tetragonal TaMoC2 (P4/mmm, no. 123); GGA-PBEsol; lattice constant a: 3.105 Å; lattice constant c: 4.391 Å; density: 11.80 g/cm³; mean distance to the nearest neighbour: 2.195 Å
monoclinic CrPtS4 (P2/m, no. 10); RPBE; net magnetic moment: 0.4 μB/atom
cubic Li3Zn (Fm-3m, no. 225); PW91; lowest optical phonon at the zone centre (negative if imaginary): 178.7 cm⁻¹
monoclinic WP2 (tungsten diphosphide) (C2/m, no. 12); PW91; density of states within about 0.2 eV of the Fermi level: 0.274 states/eV per atom
GaPO4 (I-4); GLLB-SC; theoretical smallest direct gap: 8.665 eV; vs experiment: GaPO4 (P3121): band gap 7.1 eV
orthorhombic Ta3Mo5 (Pmmm, no. 47); GGA-PBEsol; density of states within about 0.2 eV of the Fermi level: 0.537 states/eV per atom
orthorhombic SiO2 (silica) (Pna21, no. 33), +1.2% [001] uniaxial strain; GGA-PBEsol; theoretical smallest direct gap: 5.635 eV; vs experiment: unstrained SiO2 (P42/mnm): optical gap 8.75 eV (single crystal, 290 K, optical absorption threshold)
Cr3CoS4Br4, isolated sheet, -1.2% uniaxial strain along the shortest lattice vector; HSE; ionization energy: 6.6 eV